{"formula": "cubic Cu (210)", "sg": "Fm-3m", "case": "unreconstructed, vicinal to (110)", "xc": "PBEsol", "remark": "not checked against measurements", "work function φ [eV]": 4.4, "observed": "work function 4.37 eV ((210) face)"}